compound & symmetry & case & method & remark & result & expt. \\
\hline
monoclinic Mn2Ag2AlS6 (manganese silver aluminum sulfide) & C2/m & (110) facet, 9.7-Å-thick slab & PBEsol & - & E_surf 0.67 J m-2 & - \\
cubic SrSiO3 & Pm-3m & substitutional Mn on the Si site, 1-in-8 replacement & r2SCAN & - & total magnetic moment per cell 3 μ_B; maximum local spin moment 2.510 μ_B & - \\
tetragonal MgLaRhSi2 (magnesium lanthanum rhodium silicide) & I-4m2 & (100) facet, 8.2-Å-thick slab & vdW-DF-cx & - & work function Φ 3.07 eV & - \\
cubic ordered NbW0.5Mo0.5 & F-43m & neutral antisite Nb on the Mo sublattice, 32-atom cell, μi = μi(pure element) & PBEsol & - & defect formation enthalpy ΔHf 0.17 eV & - \\
monoclinic Hg3SSe2 & Cc & (010) facet, 19.3-Å-thick slab & r2SCAN & - & E_surf 0.22 J m-2 & - \\
orthorhombic Ca2MgPt4Ge3 (calcium magnesium platinum germanide) & C222 & neutral Ca vacancy, 30-atom simulation cell & r2SCAN & - & mean outward displacement of first-shell atoms from the defect site -0.015 Å; displacement d_max of the most displaced host atom 0.137 Å & - \\
tetragonal ordered CdS0.2Se0.8 & I-4 & neutral Cd vacancy (next to 1 S and 3 Se), 30-atom simulation cell & HSE06 & - & computed largest Eg near the Fermi energy 1.335 eV; computed ε(lowest unoccupied) − ε(highest occupied) 0.000 eV; maximum local spin moment 0.410 μ_B & - \\
monoclinic ordered W0.75Mo0.25 & C2/m & substitutional Nb on the Mo site, 1-in-8 replacement & HSE06 & - & energy of substitution -0.41 eV & - \\
Ge5Si9C2 & Cm & Pb substituting for Si (site 6 of 9), 1 in 27 & optB88-vdW & doubtful: it includes the strain energy of another functional's geometry & energy of substitution 1.75 eV & - \\
ScZrRuIn & P4mm & (110) surface, 11.4 Å film & r2SCAN+SOC & doubtful: it includes the strain energy of another functional's geometry & E_surf 1.59 J m-2 & - \\
AlB2 & P6/mmm & Mo substituting for Al, 1 in 24 & HSE06 & doubtful & energy of substitution -1.15 eV & - \\
AlB2-type YSi2 & - & substitutional vanadium on the Si site, 1-in-24 replacement & r2SCAN & - & a-axis length 4.082 Å; c-axis lattice parameter 3.991 Å; mean dopant–neighbour distance over the 3 closest atoms 2.365 Å; relative change in mean atomic volume 0.580 % & - \\
hexagonal Mn-Cu-Ga compound MnCuGa & P-62m & substitutional Ge on the Ga site, 1-in-9 replacement & PBEsol+DMFT & - & long-time d-shell moment in the paramagnet (maximum over sites) 3.100 μ_B; maximum instantaneous local moment of a d shell 3.344 μ_B & - \\
tetragonal Sr-Ru-Ir-Ga compound SrRuIrGa2 & I-4m2 & neutral antisite Ir on the Ga sublattice, 25-atom cell, μi = μi(pure element) & HSE06 & doubtful: it includes the strain energy of another functional's geometry & defect formation enthalpy ΔHf 1.66 eV & - \\
monoclinic K2CaSnO4 (potassium calcium tin oxide) & P2/m & substitutional Cl on the O site (next to 1 Ca and 2 Sn), 1-in-16 replacement & r2SCAN+D3(BJ) & - & energy of substitution 2.95 eV & - \\
MgYSn2 & I-42m & neutral Y-on-Mg antisite, 32-atom cell, from the pure elements & TM & doubtful: it includes the strain energy of another functional's geometry & defect formation enthalpy ΔHf -0.84 eV & - \\
Pd5Zn4Al & P4/mmm & (110) surface, 6.6 Å film & HSE12s & - & work function Φ 4.64 eV & - \\
alpha-cristobalite GeO2 & - & neutral Ge vacancy, 24-atom simulation cell & optB88-vdW & - & total magnetic moment per cell 4 μ_B; maximum local spin moment 0.923 μ_B & - \\
hexagonal TaSe2 (tantalum selenide) & P-6m2 & substitutional Cl on the Se site (site 1 of 4), 1-in-24 replacement & rVV10 & - & energy of substitution -0.94 eV & - \\
hexagonal YAlCO & P63mc & - & MACE-MPA-0 (machine-learned potential) & - & enthalpy of formation -1.73 eV per atom & - \\
orthorhombic Ti-Au-Al compound Ti3AuAl2 & Cmmm & (010) facet, 11.7-Å-thick slab & r2SCAN+SOC & - & work function Φ 4.14 eV & - \\
Li2SrAsH & Cmcm & (100) surface, 8.4 Å film & PET-OMat-S (machine-learned potential) & - & E_surf 0.59 J m-2 & - \\
Ru-Ag-Cu compound RuAgCu2 & - & film with its surfaces parallel to the (11-20) planes, with a thickness of about 8 Å & PBEsol & - & magnetization M 0.05 μ_B/atom & - \\
monoclinic Zr-Co-Ni compound Zr2CoNi & P21/m & (010) facet, 6.0-Å-thick slab & HISS & - & average DOS within approximately ±0.2 eV of the Fermi level 0.504 states/eV per atom & - \\
orthorhombic Ba2AgO3 (barium silver oxide) & Immm & - & r2SCAN+D3(BJ) & - & average DOS within approximately ±0.4 eV of the Fermi level 0.115 states/eV per atom & - \\
triclinic MoSCl3 & P-1 & substitutional As on the S site, 1-in-8 replacement & rVV10 & - & energy of substitution 0.59 eV & - \\
La2Zn2In & P4/mbm & - & PBEsol & - & enthalpy of formation -0.40 eV per atom & - \\
monoclinic H2FePO5 & C2/c & substitutional N on the O site (next to 2 H), x_N = 10% & PBEsol+DMFT & not the ground state & long-time d-shell moment in the paramagnet (maximum over sites) 4.420 μ_B; maximum instantaneous local moment of a d shell 4.487 μ_B & - \\
hexagonal La-Ag-In compound LaAg3In2 & P63/mmc & neutral antisite In on the Ag sublattice (11-fold site), 36-atom cell, μi = μi(pure element) & HSE06 & doubtful: it includes the strain energy of another functional's geometry & defect formation enthalpy ΔHf 0.11 eV & - \\
Ga6AlAs4Sb3 & P1 & neutral Ga vacancy (site 6 of 6), 28-atom cell & r2SCAN & - & mean outward displacement of first-shell atoms from the defect site -0.291 Å; displacement d_max of the most displaced host atom 0.469 Å & - \\
cubic ordered Ta2.75Nb0.25Cr & Pm-3m & - & PET-OMat-S (machine-learned potential) & - & enthalpy of formation 0.08 eV per atom & - \\
MgSnN2 & I-42d & (110) surface, 6.8 Å film & HSE06 & - & computed electronic band gap 1.89 eV & bulk MgSnN2 (alloy, Fm-3m): band gap 2.3 eV \\